Calculated properties

Q: What does LDA give for Ti<sub>3</sub>VC<sub>2</sub>Sn<sub>2</sub> in P3m1, #156?
A: The density of states within about 0.2 eV of the Fermi energy is 0.607 states/eV per atom.

Q: What does r²SCAN give for ordered K<sub>0.5</sub>Na<sub>0.5</sub>MgBi in P4mm, #99?
A: The lattice parameter a is 4.803 Å, the c is 8.168 Å, the D<sub>calc</sub> is 4.658 g cm⁻³ and the mean nearest-neighbor separation is 3.154 Å.

Q: What does AM05 give for SiC in P3m1, #156 (-3% uniaxial strain along [11-20])?
A: The ΔE vs. the undeformed cell is 14.34 meV/atom and the σ<sub>uniaxial</sub> (tensile > 0) is -15.04 GPa.

Task: estimate the r²SCAN result for HfV<sub>3</sub>P<sub>2</sub> in I4mm, #107 (+0.75% biaxial strain in the (110) plane).
Answer: lowest Γ-point phonon frequency excluding acoustic modes (imaginary reported as negative) 116.2 cm⁻¹

Task: estimate the GGA-PBEsol result for MgCu in Cmcm, #63.
Answer: D<sub>calc</sub> 4.659 g cm⁻³, mean nearest-neighbor separation 2.596 Å, lattice parameter a 2.972 Å, lattice constant b 10.11 Å, c 4.167 Å and average distance from the Cu site to its 11 nearest neighbors 2.727 Å

Task: estimate the rVV10 result for H<sub>2</sub>InI<sub>2</sub>Br<sub>3</sub> in P1, #1.
Answer: compression modulus 9 GPa

Q: What does PET-OMAD-S (machine-learned potential) give for TiV<sub>2</sub>TaC<sub>4</sub> in Pmm2, #25 (remark: without LO-TO splitting)?
A: The maximum zone-center phonon frequency (no LO-TO splitting) is 709 cm⁻¹.

Task: estimate the BLYP result for Au<sub>2</sub>NiIn in I-4m2, #119 (remark: doubtful: it includes the strain energy of another functional's geometry).
Answer: formation energy 0.06 eV atom⁻¹

Q: What does SevenNet-0 (machine-learned potential) give for Sc<sub>3</sub>CoPt<sub>2</sub> in P4/mmm, #123?
A: The Hill-averaged shear modulus G<sub>H</sub> is 14.21 GPa, the VRH-averaged elastic modulus E is 41.04 GPa, the elastic constant C<sub>11</sub> is 131.9 GPa, the elastic constant C<sub>12</sub> is 122.8 GPa, the elastic constant C<sub>13</sub> is 114.3 GPa and the elastic constant C<sub>33</sub> is 128.9 GPa.

Task: estimate the vdW-DF-cx result for ZnSnBi<sub>2</sub> in I-42d, #122.
Answer: density of states within about 0.2 eV of the Fermi energy 0.110 states/eV per atom

Q: What does HSEsol give for BaZnGe in P63/mmc (+1.6% biaxial strain in the (0001) plane) (remark: without LO-TO splitting)?
A: The maximum zone-center phonon frequency (no LO-TO splitting) is 187 cm⁻¹.

Task: estimate the r²SCAN result for rhombohedral BaTiO3 in R3m (+0.5% uniaxial strain along [11-20]).
Answer: volume 13.0 Å^3/atom
Measurements on unstrained BaTiO3 (R3m) find a volume of 12.84 Å³/atom (diffraction).